Calculated properties

WC run on zinc-blende GaN (110) in F-43m, cubic, slab thickness = 8.0 Å finished: ionization energy = 5.80 eV [experiment: GaN (P63mc): ionisation energy 7.5 eV (p-type; sum of electron affinity and band gap)]
PBE run on cubic CdS (110) in F-43m, cubic, slab thickness = 8.4 Å finished: ionization energy = 6.01 eV [experiment: CdS (phase not stated): ionisation energy 6.7 eV (single crystal, (110) face, 1x1 surface)]
HSE06@PBE run on scheelite-type ZrSiO₄ (001), slab thickness = 5.3 Å finished: ionization energy = 8.67 eV
HSE06@PBE run on Si2AsP in Cm, sheet, 2 layers (remark: doubtful) finished: ionization energy = 5.49 eV
PBEsol run on CdTe, slab model of the (10-10) surface, t ≈ 12 Å, outermost Te atoms replaced with S finished: ionization energy = 5.52 eV
PBEsol run on ordered Cd₀.₅Hg₀.₅S₀.₅Se₀.₅ (11-20) in P3m1, trigonal, slab thickness = 8.5 Å finished: ionization energy = 5.78 eV
HSE06@PBE run on tetragonal HfO₂ (100), slab thickness = 7.1 Å finished: ionization energy = 7.04 eV
PBE+D3(BJ) run on LiAlS₂ (11-20) in R3m, rhombohedral, slab thickness = 7.6 Å finished: ionization energy = 6.23 eV
LAK run on Si₂N₂O, slab model of the (110) surface, t ≈ 9 Å, outermost N atoms replaced with As finished: ionization energy = 5.69 eV
PBEsol+D3 run on CaCdF₄ (100) in Pmmn, orthorhombic, slab thickness = 3.9 Å finished: ionization energy = 7.29 eV
HSE06 run on rutile GeO₂ (100), slab thickness = 8.9 Å finished: ionization energy = 9.81 eV
revPBE run on galena (PbS) in Fm-3m, cubic, (001) surface plane, slab thickness = 5.9 Å finished: ionization energy = 4.25 eV [experiment: PbS (Fm-3m): ionisation energy 5 eV (photoemission threshold)]
PBEsol run on rock-salt MgO (001), slab thickness = 12.6 Å finished: ionization energy = 5.27 eV [experiment: MgO (Fm-3m): ionisation energy 6.7 eV (MIES)]
PBEsol run on orthorhombic ZnSiN₂ (010) in Pna2₁, orthorhombic, slab thickness = 9.4 Å finished: ionization energy = 6.12 eV
HSEsol run on ordered GeS₀.₅Se₀.₅ (010) in Cm, monoclinic, slab thickness = 9.6 Å finished: ionization energy = 4.98 eV [experiment: GeS0.5Se0.5 (alloy, Pnma): ionisation energy 5.6 eV (XPS)]
LDA run on ordered In₀.₅Ga₀.₅S in P6₃mc, hexagonal, freestanding sheet, N = 4 layers (remark: doubtful) finished: ionization energy = 6.50 eV
PBEsol run on Rb2CaH4 in I4/mmm, (001) surface, 14.6 Å film finished: ionization energy = 4.02 eV
PBE+D3 run on corundum-type In2O3 in R-3c, (0001) surface, 4.9 Å film finished: ionization energy = 5.63 eV [experiment: In2O3 (Ia-3): ionisation energy 8.15 eV]
PBEsol run on GeSiCSn (11-20) in R3m, rhombohedral, slab thickness = 3.7 Å finished: ionization energy = 4.95 eV
PBEsol run on LiBC5 in Amm2, (010) surface, 7.6 Å film finished: ionization energy = 5.30 eV
r2SCAN run on KO3Cl, (010) film, about 8 Å thick, with Se for the outermost O finished: ionization energy = 6.03 eV
PBE0@PBE run on HfSnS₄ (010) in Pc, monoclinic, slab thickness = 18.9 Å finished: ionization energy = 6.85 eV
PBEsol run on ordered Sn₀.₅Ge₀.₅Se₀.₅Te₀.₅ (010) in R3m, rhombohedral, slab thickness = 4.2 Å finished: ionization energy = 4.71 eV
PBE run on Si₂CGe (11-20) in P3m1, trigonal, slab thickness = 6.9 Å finished: ionization energy = 4.40 eV
optB88-vdW run on ordered AlSe₀.₅S₀.₅ in P6₃mc, hexagonal, freestanding sheet, N = 3 layers (remark: doubtful) finished: ionization energy = 6.12 eV
PBE run on cubic diamond (C), (110) surface plane, 20.1 Å film with H-terminated surfaces finished: ionization energy = 2.96 eV
LDA run on BSbO₄ (100) in I-4, tetragonal, slab thickness = 9.6 Å finished: ionization energy = 6.81 eV
r2SCAN run on zinc-blende GaP in F-43m, (110) surface, 7.8 Å film finished: ionization energy = 5.66 eV [experiment: ionisation energy 5.95 eV ((110) face)]
PBE+D3(BJ) run on BaSnF4 in P4/nmm, sheet, 2 layers finished: ionization energy = 5.58 eV
LDA run on NaSbO2 in C2/c, (001) surface, 10.9 Å film finished: ionization energy = 5.04 eV
PBEsol run on GeSb₂Te₄ (0001) in R-3m, rhombohedral, slab thickness = 12.9 Å finished: ionization energy = 4.30 eV
PBEsol run on cubic ZnS (110), slab thickness = 5.7 Å finished: ionization energy = 5.98 eV [experiment: ionisation energy 7.5 eV ((110) face, photoemission)]